First-principles data

Calculations on BaMg2AuCd [I4mm] with SCAN yield a theoretical band gap Eg of 0.0 eV.
With DFT (r2SCAN), we obtain for RhLiZnGa [P-1] (2 + 2 superlattice) a theoretical band gap Eg of 0.0 eV.
Calculations on 2H-NbS₂ with HISS yield a theoretical band gap Eg of 0.0 eV. Experimentally, NbS2 (P63/mmc) has a band gap of 0 eV (a metal, no gap).
With MS1, we obtain for Ir2PtNi [I-4m2] a theoretical band gap Eg of 0.0 eV.
With DFT (PBEsol), we obtain for CaIrPtSiGe [No. 11] (2/2 superlattice) a theoretical band gap Eg of 0.0 eV.
With r2SCAN+rVV10, we obtain for ScHfN2 [P4/mmm] a theoretical band gap Eg of 0.0 eV.
With DFT (PBEsol), we obtain for ordered PdAl₀.₅Ga₀.₅ [No. 123] (2/2 superlattice) a theoretical band gap Eg of 0.0 eV.
With hybrid DFT (HSE06), we obtain for Sr₃MgSe₂S₂ [No. 99] (2/2 superlattice) a theoretical band gap Eg of 3.0 eV.
With PBEsol+U, we obtain for Nd₂InTl intermetallic [No. 123] a theoretical band gap Eg of 0.0 eV.
Calculations on the tantalum phosphide TaP [No. 109] with DFT (PBEsol) yield a theoretical band gap Eg of 0.0 eV. Experiment gives it a band gap of 0 eV (metallic, no gap).
With TM, we obtain for MgCo₂Zn₃SnSi [No. 156] (2/2 superlattice) a theoretical band gap Eg of 0.0 eV.
Calculations on a sheet of CaTlSCl (two layers, parallel, Tl over Ca) with HSE12s yield a theoretical band gap Eg of 1.4 eV.
Calculations on PtCu₃ intermetallic [No. 166] with DFT (LDA) yield a theoretical band gap Eg of 0.0 eV. Experiment gives PtCu3 (disordered fcc (A1), Fm-3m) a band gap of 0 eV (metallic, no gap).
Calculations on A15 Ta₃Au [No. 223] with DFT (LDA) yield a theoretical band gap Eg of 0.0 eV. Experiment gives it a band gap of 0 eV (A15, a metal, no gap).
With hybrid DFT (HSE06), we obtain for chalcopyrite CuInSe₂ [No. 122] a theoretical band gap Eg of 0.8 eV. In experiments on it, the band gap is 1.04 eV (chalcopyrite, single crystal, 300 K, spectroscopic ellipsometry).
Calculations on Mo₃MnInSnC₂ [No. 156] (2/2 superlattice) with DFT (PBEsol) yield a theoretical band gap Eg of 0.0 eV.